Calculated properties

At the PBE level, orthorhombic B3P2Sb (Imm2) shows a volume per atom of 13.7 Å3/atom.

According to PET-OMat-S (machine-learned potential), monoclinic TiNb2TaC4 (P2/m) ((100) biaxial strain, ε = -1.2%) has a volume per atom of 10.9 Å3/atom.

At the Tersoff (force field) level, monoclinic GeSi2 (C2/m) ((001) biaxial strain, ε = +1.5%) shows a volume per atom of 21.2 Å3/atom.

At the SevenNet-l3i5 (machine-learned potential) level, 3C-SiC (F-43m) (at 2 GPa) shows a volume per atom of 10.4 Å3/atom. Measurements on SiC (F-43m) at ambient pressure find a volume of 10.35 Å³/atom (diffraction).

At the PBE level, PdAuAl4 (R-3m) (at 7.5 GPa) shows a volume per atom of 17.0 Å3/atom.

According to vdW-DF-cx, orthorhombic Au2PbP2 (Cmcm) ((001) biaxial strain, ε = -1.5%) has a volume per atom of 20.6 Å3/atom. Experiment gives unstrained Au2PbP2 (Cmcm) a volume of 20.64 Å³/atom (diffraction).

At the PET-OMat-S (machine-learned potential) level, tetragonal Cs2SnPbI6 (P4/m) shows a volume per atom of 49.7 Å3/atom.

At the PBE level, monoclinic Li2TaNbO6 (C2/m) shows a volume per atom of 12.6 Å3/atom.

At the MACE-MPA-0 (machine-learned potential) level, orthorhombic TaNbN2 (Pmma) shows a volume per atom of 10.8 Å3/atom.

At the PBE+D3(BJ) level, ZrSe2 (P42/nmc) shows a volume per atom of 23.4 Å3/atom.

According to MACE-MPA-0 (machine-learned potential), MnFe2Co (P-6m2) has a volume per atom of 11.0 Å3/atom.

At the r2SCAN level, CsCl-type AgLi (Pm-3m) shows a volume per atom of 15.6 Å3/atom. When it is measured, the volume is 15.90 Å³/atom (diffraction).

According to PBEsol, LiFeF3 (P213) has a volume per atom of 10.7 Å3/atom.

According to PBE, trigonal Zn3SSeTe (P3m1) has a volume per atom of 24.3 Å3/atom.

According to PBE+rVV10L, tetragonal SrZrO2Br2 (P4mm) has a volume per atom of 20.9 Å3/atom.

According to PBEsol, ZrSi (Cmmm) (started as Cmmm) has a volume per atom of 17.5 Å3/atom. Experimentally, ZrSi (Cmcm) has a volume of 17.49 Å³/atom (diffraction).